First-principles data

Task: estimate the r2SCAN+rVV10 result for W2MoO2Br11 [P-1] (remark: the magnetic order is undecided).
Answer: maximum local magnetic moment 2.06 μB, saturation magnetisation μ_0M_s 0.00 T and lowest energy among non-FM spin configurations, referenced to FM -195 meV per magnetic atom

Task: estimate the DFT (r2SCAN) result for NaMnF$_{3}$ (sodium manganese trifluoride) [Imma].
Answer: maximum local magnetic moment 4.20 μB, saturation magnetisation μ_0M_s 0.00 T and lowest energy among non-FM spin configurations, referenced to FM -39 meV per magnetic atom

Q: What does DFT (r2SCAN) give for LiCoMnO$_{4}$ [Imma]?
A: The maximum local magnetic moment is 2.54 μB, the saturation magnetisation μ_0M_s is 0.00 T and the lowest energy among non-FM spin configurations, referenced to FM is -2 meV per magnetic atom.

Q: What does hybrid DFT (HSE06) give for Li$_{4}$Cr$_{3}$MoO$_{8}$ [R$\bar{3}$m]?
A: The maximum local magnetic moment is 2.44 μB and the saturation magnetisation μ_0M_s is 0.00 T.

When FeAsO4 (P21/c) is measured, the ordered moment is 4.01 μB (for Fe, 4.2 K, time-of-flight neutron powder diffraction).
Task: estimate the r2SCAN+U result for FeAsO$_{4}$ (ferric arsenate) [Cmcm].
Answer: maximum local magnetic moment 3.97 μB, saturation magnetisation μ_0M_s 0.00 T and lowest energy among non-FM spin configurations, referenced to FM -27 meV per magnetic atom

Task: estimate the r2SCAN+U result for Ag$_{2}$AlCrO$_{4}$ [R$\bar{3}$m].
Answer: maximum local magnetic moment 2.40 μB, saturation magnetisation μ_0M_s 0.00 T and lowest energy among non-FM spin configurations, referenced to FM -20 meV per magnetic atom

Q: What does DFT (r2SCAN) give for LiMnH2 [R-3m]?
A: The maximum local magnetic moment is 3.16 μB, the saturation magnetisation μ_0M_s is 0.00 T, the absolute spin polarisation at the Fermi level is 0.0 % and the lowest energy among non-FM spin configurations, referenced to FM is -65.7 meV per magnetic atom.

Task: estimate the DFT (r2SCAN) result for TiFeRuAl [P4/nmm].
Answer: maximum local magnetic moment 2.30 μB, saturation magnetisation μ_0M_s 0.00 T, absolute spin polarisation at the Fermi level 0.0 % and lowest energy among non-FM spin configurations, referenced to FM -14 meV per magnetic atom

Q: What does DFT-PBE give for BaMnAgSb$_{2}$ [I$\bar{4}$m2]?
A: The maximum local magnetic moment is 3.86 μB, the saturation magnetisation μ_0M_s is 0.34 T, the absolute spin polarisation at the Fermi level is 92 % and the lowest energy among non-FM spin configurations, referenced to FM is 62 meV per magnetic atom.

Task: estimate the DFT (r2SCAN) result for Mn$_{2}$Os [Cmcm].
Answer: maximum local magnetic moment 3.42 μB, saturation magnetisation μ_0M_s 0.00 T, absolute spin polarisation at the Fermi level 0.0 % and lowest energy among non-FM spin configurations, referenced to FM -298.8 meV per magnetic atom

Task: estimate the r2SCAN+U result for CdFeOCl$_{3}$ [P2/m].
Answer: maximum local magnetic moment 3.56 μB, saturation magnetisation μ_0M_s 0.00 T and lowest energy among non-FM spin configurations, referenced to FM -338 meV per magnetic atom

Q: What does DFT (r2SCAN) give for CoMnSe$_{2}$ [I$\bar{4}$2d]?
A: The maximum local magnetic moment is 4.20 μB, the saturation magnetisation μ_0M_s is 0.25 T and the lowest energy among non-FM spin configurations, referenced to FM is -197 meV per magnetic atom.

Q: What does DFT-PBE give for Mn$_{3}$IrPd$_{2}$ [P4/mmm]?
A: The maximum local magnetic moment is 3.73 μB, the saturation magnetisation μ_0M_s is 0.00 T, the absolute spin polarisation at the Fermi level is 0.0 % and the lowest energy among non-FM spin configurations, referenced to FM is -310 meV per magnetic atom.

Task: estimate the DFT-PBE result for Ce3B2N4 [Immm].
Answer: maximum local magnetic moment 0.34 μB, saturation magnetisation μ_0M_s 0.00 T, absolute spin polarisation at the Fermi level 0.0 % and lowest energy among non-FM spin configurations, referenced to FM -2 meV per magnetic atom

Q: What does DFT (r2SCAN) give for FeAg$_{7}$O$_{2}$ [R$\bar{3}$m]?
A: The maximum local magnetic moment is 3.78 μB, the saturation magnetisation μ_0M_s is 0.00 T, the absolute spin polarisation at the Fermi level is 0.0 % and the lowest energy among non-FM spin configurations, referenced to FM is -72 meV per magnetic atom.

Q: What does DFT (r2SCAN) give for MnAg$_{9}$O$_{2}$ [P$\bar{3}$m1]?
A: The maximum local magnetic moment is 2.92 μB, the saturation magnetisation μ_0M_s is 0.00 T, the absolute spin polarisation at the Fermi level is 0.0 % and the lowest energy among non-FM spin configurations, referenced to FM is -47 meV per magnetic atom.